GGA-PBE run on AlB2-type MgB2 [P6/mmm], at 9 GPa finished: computed bandgap = 0.00 eV; vs experiment: MgB2 (P6/mmm) at ambient pressure: band gap = 0 eV (a metal, no gap)
SCAN run on B1 strontia, at p = 10 GPa finished: cell volume per atom = 15.7 Å^3/atom; vs experiment: SrO (Fm-3m) at ambient pressure: volume = 17.01 Å³/atom (diffraction)
GGA-PBEsol run on W3MoO12 [I4mm], -2% biaxial strain in the (001) plane (remark: doubtful) finished: hole effective mass (harmonic mean over directions) = 1.564 m0
GLLB-SC run on Cd4S3Se [P3m1], -1.5% biaxial strain in the (0001) plane finished: CBM effective mass = 0.15 m0
MACE-MPA-0 (machine-learned potential) run on barium hafnium oxide (Ba2HfO4) [No. 139], at p = 12 GPa (remark: without LO-TO splitting) finished: top zone-centre optical mode = 609 1/cm
GGA-PBEsol run on titanium zirconium oxide (TiZrO4) [No. 166] finished: hole effective mass (harmonic mean over directions) = 0.641 m0
GGA-PBEsol run on 8H-zinc(II) sulfide, -1.2% isotropic strain within the (0001) plane finished: cell volume per atom = 18.9 Å^3/atom; vs experiment: unstrained ZnS (8-layer polytype, P63mc): volume = 19.71 Å³/atom (diffraction)
PET-OMAD-S+D3(BJ) (machine-learned potential) run on kesterite Cu2ZnSnSe4 [I-4], +1.5% biaxial strain in the (001) plane finished: E(ε) − E(0) = 1.829 meV per atom, direction-averaged in-plane stress σ_ip (positive for tension) = 0.885 GPa
r²SCAN run on HfTiO4 (hafnium titanate) [No. 115], at p = 12 GPa finished: cell volume per atom = 9.8 Å^3/atom
PBE0@PBE run on SrHfC3N6 [No. 146] finished: computed bandgap = 5.70 eV
GGA-PBE run on scandium indium nitride (ScInN2) [No. 166] finished: ΔH_f = -0.74 eV/atom
r²SCAN run on Al4AsSb3 [Amm2] finished: cell volume per atom = 27.8 Å^3/atom
PET-OMAD-S (machine-learned potential) run on W3Ta [P2/m] finished: lowest ω_opt(Γ) (< 0 if imaginary) = 133.7 1/cm
GGA-PBE run on hafnium tantalum carbide (HfTaC2) [No. 123], at p = 20 GPa finished: lowest ω_opt(Γ) (< 0 if imaginary) = 172.1 1/cm
r²SCAN run on ruthenium nickel germanide (RuNiGe2) [No. 31], at p = 10 GPa finished: cell volume per atom = 13.4 Å^3/atom
GGA-PBEsol run on ZrN (zirconium mononitride) [No. 225], cell parameters taken from TiN finished: near-Fermi-level density of states (DOS, window half-width ≈ 0.2 eV) = 0.255 states/eV per atom, Fermi-surface average of v_F = 12.31 10⁵ m/s
GGA-PBEsol run on lead arsenide (PbAs) [No. 187] finished: lowest ω_opt(Γ) (< 0 if imaginary) = 31.41 1/cm
LDA run on barium hafnium selenide (Ba2Hf7Se16) [No. 148] (remark: doubtful: it includes the strain energy of another functional's geometry) finished: ΔH_f = -1.37 eV/atom
LDA run on CaFCl [No. 216] finished: computed minimum direct band gap = 6.033 eV
PBE0@PBE run on Hf2SnGeO8 [No. 65], -0.75% isotropic strain within the (010) plane finished: computed bandgap = 4.71 eV
GGA-PBEsol run on rubidium silver bromide (RbAgBr2) [No. 164] finished: hole effective mass (harmonic mean over directions) = 1.058 m0
GGA-PBE run on HfZr2TiO8 [Pmm2] (remark: doubtful: it includes the strain energy of another functional's geometry) finished: ΔH_f = -3.27 eV/atom
SevenNet-l3i5 (machine-learned potential) run on indium lithium oxide (InLi7O4) [No. 47] (remark: without LO-TO splitting) finished: top zone-centre optical mode = 902 1/cm
MACE-MPA-0 (machine-learned potential) run on Ga3AlAsSb3 [No. 156] finished: Hill shear modulus = 26.68 GPa, Hill-averaged Young's modulus = 68.42 GPa, C11 = 88.15 GPa, C12 = 37.79 GPa, C13 = 27.86 GPa, C33 = 108.3 GPa